Computed values

compound, symmetry, case, measured, method, theoretical minimum direct band gap [eV]
orthorhombic Rb2Ni3S4, "Fmmm, orthorhombic", -2.25% [010] uniaxial strain, -, LDA, 0.812
rhombohedral ordered Hf0.4Zr0.4Ti0.2O2, "R-3m, rhombohedral", -, -, GGA-PBEsol, 2.093
tetragonal ordered Hf0.5Zr0.5O2, "I41/a, tetragonal", -, -, GGA-PBE, 4.389
monoclinic ordered InGa0.5Al0.5O3, "Cm, monoclinic", shear strain of +2.25% between the [100] and [010] directions, -, HSE06@PBE, 3.189
orthorhombic GeTiO3, "Amm2, orthorhombic", -, -, HSE, 3.513
cubic K2SnCl6, "Fm-3m, cubic", -, -, PBE0@PBE, 4.569
tetragonal Ge2Si, "I-4m2, tetragonal", +1% (001) biaxial strain, -, GLLB-SC, 0.655
orthorhombic InGaAlP3, "Imm2, orthorhombic", "+2% (001) biaxial strain, out-of-plane dimension fixed", -, PBE0@PBE, 2.525
trigonal HfSSe, "P3m1, trigonal", "+1% (0001) biaxial strain, out-of-plane dimension fixed", -, PBEsol+SOC, 1.294
tetragonal ScPbSe2I, "I-4m2, tetragonal", -, -, RPBE+SOC, 0.702
2H-WSe2, P63/mmc, -0.75% biaxial strain in the (0001) plane, "WSe2 (P63/mmc): smallest direct gap 1.69 eV (as the energy of the A exciton, extrapolated to 0 K, by reflectance contrast spectroscopy, on a flake 20 nm thick)", PBE0, 2.966
rhombohedral Ba2LaTaO6, "R-3, rhombohedral", "+4.5% (0001) biaxial strain, out-of-plane dimension fixed", -, HSE06@PBE, 4.955